## hcp ruthenium (10-10) surface, 14.1 Å slab
PBE+D2 results
computed energy band gap: 0.0 eV
lab value: bulk Ru (P63/mmc): band gap = 0 eV (a metal, no gap)

## ordered Si0.5Sn0.5 (P63/mmc, #194)
PBE+D3 results
computed energy band gap: 0.4 eV

## vacancy-ordered double perovskite rubidium hexachlorotitanate (111) surface (Fm-3m, #225), 5.9 Å slab
PBE results
computed energy band gap: 2.3 eV

## tantalum niobium boride TaNb2B2 (P4/mbm, #127)
PBEsol results
computed energy band gap: 0.0 eV

## ordered ZnS0.5Se0.5 (010) surface (Cm, #8), 3.9 Å slab
LDA results
computed energy band gap: 3.4 eV

## cuprite (cuprous oxide)
HSE03 results
computed energy band gap: 1.8 eV
lab value: band gap = 2.1 eV (298 K)

## T2-MgAl2C2 (10-11) surface, 7.9 Å slab
r2SCAN results
computed energy band gap: 1.7 eV

## zirconium carbide, (110)-cut slab, thickness t ≈ 8 Å
PBE results
computed energy band gap: 0.0 eV

## Cd3ZnSeS3 (Pmm2, #25)
HSE06@PBE results
computed energy band gap: 1.9 eV

## Ga3AsSbP (Cm, #8)
B3LYP+D3(BJ)-ATM results
computed energy band gap: 1.3 eV

## HPbOCl (C2/m, #12)
rev-vdW-DF2 results
computed energy band gap: 2.8 eV

## BiSbTe3 (P2/m, #10), 2D slab, 1 ML
PBE+D3 results
computed energy band gap: 0.9 eV

## silica (010) surface (Cc, #9), 13.1 Å slab
HSE06@PBE results
computed energy band gap: 3.6 eV
lab value: bulk SiO2 (phase not stated): band gap = 9.0 eV (indirect)

## BiAsSeTe2, 2D slab
LDA results
computed energy band gap: 0.6 eV

## zincblende Sn0.5Ge0.5 (110) surface, film thickness: 11.0 Å, termination: H
rev-vdW-DF2 results
computed energy band gap: 0.2 eV

## Pb3Sn2SeTe4 (100) surface (I4mm, #107), 4.5 Å slab
PBE results
computed energy band gap: 1.0 eV

## Mo2S2SeTe (Cm, #8)
HSE06@PBE results
computed energy band gap: 0.9 eV

## pyrite-type nickel disulfide (001) surface (Pa-3, #205), 5.5 Å slab
LDA results
computed energy band gap: 0.0 eV
lab value: bulk NiS2 (pyrite, Pa-3): band gap = 0.3 eV

## Ga2AlSbAs2 (P3m1)
r2SCAN results
remark: doubtful: so small a gap may close between the k-points
computed energy band gap: 0.1 eV

## LiInBr2I2 (P2/m, #10), 2D slab, 1 ML
HSE06@PBE results
remark: doubtful: the step to a band edge, which was taken from another method's bands, may not hold here
computed energy band gap: 2.5 eV

## In4AlP3As2 (R3m)
HSE06 results
computed energy band gap: 1.0 eV

## intermetallic TaMn2Al (Fm-3m, #225)
PBEsol results
computed energy band gap: 0.0 eV

## CuHFCl (R3m, #160)
HSE06 results
computed energy band gap: 2.9 eV

## ordered WS1.5Te0.5 (Pmn21, #31), 2D slab, thickness of 2 layers
PBE+D3(BJ) results
computed energy band gap: 0.7 eV

## titanium tin selenide TiSnSe4 (C2/m, #12), 2D slab, thickness of 2 layers
PW91 results
computed energy band gap: 0.0 eV

## ordered Cd0.5Zn0.5Cl2 (C2/m, #12), 2D slab, thickness of 2 layers
PBE+D3(BJ) results
computed energy band gap: 3.9 eV

## HfSnSeSTe2, 2D slab
PBE results
computed energy band gap: 0.0 eV

## intermetallic AgCuIn4, (100)-cut slab, approximately 10 Å thick, with Sn on the outermost In sites
r2SCAN results
computed energy band gap: 0.0 eV

## Au4NI (100) surface (I-4m2, #119), 10.8 Å slab
r2SCAN results
computed energy band gap: 0.0 eV

## barium strontium zirconium oxide BaSrZr2O6 (Pmn21, #31)
HSE06 results
computed energy band gap: 4.9 eV

## GaAl3As3Sb (010) surface (Cm, #8), 6.1 Å slab
PBE+D3(BJ) results
remark: doubtful: the gap is so narrow that the bands may be crossed or inverted
computed energy band gap: 0.1 eV

## nickel orthosilicate (Fd-3m, #227)
LDA results
computed energy band gap: 0.5 eV